- alpha-AuSe: r2SCAN+D3(BJ) lattice constant a 12.21 Å, lattice constant b 3.727 Å, lattice constant c 8.455 Å
- Ni2AlAs [Pmn21]: GGA-PBE lattice constant a 3.511 Å, lattice constant b 5.393 Å, lattice constant c 5.730 Å, density 6.712 g/cm³, mean distance to the nearest neighbour 2.370 Å, shortest distance between two atoms 2.346 Å
- Ga3P2As [P3m1]: r²SCAN lattice constant a 3.905 Å, lattice constant c 9.568 Å
- rock-salt TlBr [Fm-3m, cubic]: GGA-PBEsol lattice constant a 6.554 Å, density 6.708 g/cm³, mean distance to the nearest neighbour 3.277 Å, mean distance from Br to its 6 nearest neighbours 3.277 Å [measured: TlBr (Fm-3m): a = 6.56 Å (film); TlBr (cubic, Pm-3m): density = 7.56 g/cm³ (298 K)]
- β-brass (CuZn) [Pm-3m, cubic], magnesium incorporated on the zinc sublattice (MgZn), 1/16 substitution: r²SCAN lattice constant a 2.933 Å, mean distance from the doped site to its 8 nearest neighbours 2.599 Å, change in volume per atom 1.034 %
- Ca2SnGe2 [P4/mbm, tetragonal]: r²SCAN lattice constant a 7.409 Å, lattice constant c 4.470 Å [measured: a = 7.486, c = 4.456 Å (diffraction structure refinement)]
- Heusler TiAlRu2 [Fm-3m, cubic], iron incorporated on the ruthenium sublattice (FeRu), 1/16 substitution: GGA-PBEsol lattice constant a 6.015 Å, mean distance from the doped site to its 8 nearest neighbours 2.607 Å, change in volume per atom -0.475 %
- Sn3Ge3SeS2Te3 [Cm, monoclinic]: GGA-PBEsol lattice constant a 7.159 Å, lattice constant b 12.41 Å, lattice constant c 7.307 Å, density 5.958 g/cm³, mean distance to the nearest neighbour 2.795 Å, β of the conventional cell 109.1 °
- In2GaAlN4 [Cm, monoclinic]: GGA-PBE lattice constant a 12.36 Å, lattice constant b 3.361 Å, lattice constant c 5.865 Å, density 5.886 g/cm³, mean distance to the nearest neighbour 1.989 Å, β of the conventional cell 117.7 °
- Li2Fe2PAs [Cmm2, orthorhombic], ε_biaxial = +1%, strain plane (110): GGA-PBEsol lattice constant a 5.198 Å, lattice constant b 5.290 Å, lattice constant c 6.046 Å
- Ti4CN3 [P4/mmm, tetragonal]: GGA-PBEsol lattice constant a 2.988 Å, lattice constant c 8.462 Å, density 5.394 g/cm³, mean distance to the nearest neighbour 2.104 Å, shortest distance between two atoms 2.100 Å
- Ca6SnGeO2 [Fm-3m], Sb substituting for Ge, 1 in 4: GGA-PBEsol lattice constant a 9.464 Å, mean distance from the doped site to its 12 nearest neighbours 3.405 Å, change in volume per atom 0.674 %
- Ni3Sn-type MoRh3: GGA-PBE lattice constant a 5.505 Å, lattice constant c 4.373 Å [measured: a = 5.456, c = 4.35 Å (ε, MgCd3 type)]
- Ga2NAs [P3m1], S substituting for N (site 2 of 2), 1 in 8: GGA-PBEsol lattice constant a 3.673 Å, lattice constant c 11.92 Å, mean distance from the doped site to its 4 nearest neighbours 2.457 Å, change in volume per atom 4.987 %
- A15 Nb3Ga [Pm-3n], Cd substituting for Ga, 1 in 8: GGA-PBEsol lattice constant a 5.134 Å, mean distance from the doped site to its 12 nearest neighbours 2.932 Å, change in volume per atom 0.898 %
- NbMo [I4_1/amd, tetragonal]: LDA lattice constant a 6.337 Å, lattice constant c 6.331 Å, density 9.869 g/cm³, mean distance to the nearest neighbour 2.743 Å, shortest distance between two atoms 2.743 Å